Computed values

When Ru4GeSi3 (R3) (-1.2% uniaxial strain along [0001]) is calculated with DFT-PBEsol, the energy relative to the unstrained structure is 2.048 meV/atom and the uniaxial normal stress (compression negative) is -4.075 GPa.

We ran SCAN on LaY (P-6m2) and found that its D(E) averaged from about 0.2 eV below to about 0.2 eV above E_F is 1.586 states/eV per atom and its mean Fermi speed is 3.076 10⁵ m/s.

We ran PET-OMAD-S (machine-learned potential) on ordered Ta0.5Nb0.5Sb (Imm2, no. 44) and found that its bulk elastic modulus is 140 GPa.

When MnFe3Pt2Co2 (Pmmm) is calculated with DFT-PBEsol, the enthalpy of formation is -0.04 eV/atom.

We ran PBE0 on a freestanding sheet of ordered FeS0.5Se0.5 (remark: doubtful: the k-mesh, or the interpolation on it, may be too coarse) and found that its electron work function is 4.65 eV.

We ran DFT-PBEsol on BiK2SbF12 (Cmmm, no. 65) (+3% uniaxial strain along [100], other dimensions held) and found that its calculated E_g (direct) is 3.199 eV.

When ordered La5Ge1.5Si1.5 (P-62m, no. 189) is calculated with DFT-PBE, the D(E) averaged from about 0.4 eV below to about 0.4 eV above E_F is 0.984 states/eV per atom.

When NiCo3Si4 (R3, no. 146) is calculated with DFT-PBEsol, the density is 6.769 g/cc, the average nearest-neighbor distance is 2.306 Å, the unit-cell parameter a is 6.216 Å, the cell parameter along the c axis is 7.650 Å and the mean distance d_avg of the 13 nearest atoms from the Ni site is 2.520 Å.

When In3P2As (Cm, no. 8) is calculated with DFT-PBE, the enthalpy of formation is -0.23 eV/atom.

When alpha-Li2O (at 4.5 GPa) is calculated with DFT-PBEsol, the directionally averaged hole effective mass (harmonic mean) is 1.295 m0.

In experiments on MnB4 (monoclinic), the density is 4.45 g/cm³ (theoretical density). When MnB4 (Immm, no. 71) (spins ferromagnetic) is calculated with DFT-PBEsol, the unit-cell parameter a is 2.932 Å, the lattice parameter b is 4.589 Å, the cell parameter along the c axis is 5.347 Å, the density is 4.531 g/cc and the average nearest-neighbor distance is 1.773 Å.

We ran PET-OMat-S (machine-learned potential) on Si8Ge7C (F-43m) and found that its enthalpy of formation is 0.15 eV/atom.

We ran DFT-r2SCAN on SnIn3 (Cmmm, no. 65) and found that its D(E) averaged from about 0.2 eV below to about 0.2 eV above E_F is 0.421 states/eV per atom and its mean Fermi speed is 10.69 10⁵ m/s.

We ran DFT-PBE on AgCo3Nb2 (R-3m, no. 166) and found that its enthalpy of formation is 0.18 eV/atom.

We ran B3LYP on SnHfPb2O6 (P4/mmm, no. 123) and found that its calculated E_g (direct) is 4.114 eV.

When Cu2SnGeO4 (P-3m1) is calculated with MACE-MPA-0 (machine-learned potential), the bulk elastic modulus is 106 GPa.

When ordered W0.5Mo0.5 (P2/m, no. 10) (+3% biaxial strain in the (001) plane, other dimensions held) is calculated with DFT-PBEsol, the D(E) averaged from about 0.2 eV below to about 0.2 eV above E_F is 0.551 states/eV per atom, the energy relative to the unstrained structure is 55.72 meV/atom and the average in-plane stress (tensile positive) is 17.94 GPa.

We ran revTPSS on Ru3IrO8 (C2/m) (+1.5% biaxial strain in the (001) plane, other dimensions held) and found that its D(E) averaged from about 0.4 eV below to about 0.4 eV above E_F is 0.522 states/eV per atom.

When antiperovskite Sc3InC (Pm-3m) is calculated with DFT-PBEsol, the longitudinal sound velocity v_l (polycrystalline) is 6.845 km/s, the v_t (polycrystal) is 4.298 km/s and the Debye temperature from elastic constants is 534.7 K.

As measured, AlAs (F-43m) has a volume of 22.67 Å³/atom (diffraction). When WZ AlAs is calculated with MACE-MPA-0 (machine-learned potential), the cell volume per atom is 23.5 Å3/atom.

We ran DFT-PBE on a freestanding sheet of CrOBr and found that its highest spin magnetic moment among all atomic sites is 2.877 μ_B.

When NiCoGeSi (Pm, no. 6) is calculated with DFT-PBE, the D(E) averaged from about 0.4 eV below to about 0.4 eV above E_F is 0.359 states/eV per atom.

We ran DFT-PBE on LiAg3 (Cmmm) and found that its D(E) averaged from about 0.2 eV below to about 0.2 eV above E_F is 0.298 states/eV per atom and its mean Fermi speed is 10.59 10⁵ m/s.

When In2Sr (P6_3/mmc, no. 194) (-2% uniaxial strain along [1-100]) is calculated with PW91, the calculated VBM–CBM gap is 0.00 eV.

We ran DFT-PBEsol on ordered Si0.5Ge0.5 (Pmna, no. 53) (-3% biaxial strain in the (001) plane) and found that its energy relative to the unstrained structure is 19.27 meV/atom and its average in-plane stress (tensile positive) is -4.969 GPa.

When SnSi2 (P3m1, no. 156) (-2.4% biaxial strain in the (0001) plane) is calculated with DFT-PBE, the cell volume per atom is 24.1 Å3/atom.

When ordered GaSb0.25As0.75 (P3m1, no. 156) is calculated with PET-OMat-S (machine-learned potential), the cell volume per atom is 25.4 Å3/atom.

We ran rigid-ion Morse (force field) on ZrO2 (P4_2/nmc, no. 137) (remark: doubtful: this method may have relaxed the cell to another structure than the given one) and found that its structural energy difference relative to the P21/c form is 12.64 meV/atom.

We ran AM05 on CuSe (F-43m) and found that its D(E) averaged from about 0.2 eV below to about 0.2 eV above E_F is 0.786 states/eV per atom, its mean Fermi speed is 5.405 10⁵ m/s, its polycrystalline shear modulus in the Voigt-Reuss-Hill approximation is 10.69 GPa, its Young's modulus (Voigt–Reuss–Hill average) is 30.65 GPa, its elastic stiffness c11 is 84.54 GPa and its elastic stiffness c12 is 73.87 GPa.

When Sb2PCl (P3m1, no. 156) (at 3 GPa) is calculated with PET-OMat-S (machine-learned potential), the cell volume per atom is 24.6 Å3/atom.

We ran DFT-PBE on a freestanding sheet of BiSbTe3 and found that its ionization energy is 5.17 eV.

Measurements on MgO (Fm-3m) find a Poisson's ratio of 0.183 (300 K, isotropic average from single-crystal constants). Measurements on MgO (periclase, Fm-3m) find a Debye temperature of 936 K (from elastic constants, from room-temperature mean sound velocity). Measurements on MgO (rock salt, Fm-3m) find a longitudinal speed of sound of 9.71 km/s (polycrystal) and a transverse speed of sound of 6.039 km/s (293 K, Hill average of single-crystal constants, resonance). When B4 MgO is calculated with DFT-PBE, the elastic stiffness c33 is 127.2 GPa, the elastic stiffness c44 is 57.98 GPa, the isotropic Poisson ratio (VRH) is 0.317, the longitudinal sound velocity v_l (polycrystalline) is 7.971 km/s, the v_t (polycrystal) is 4.130 km/s and the Debye temperature from elastic constants is 598.2 K.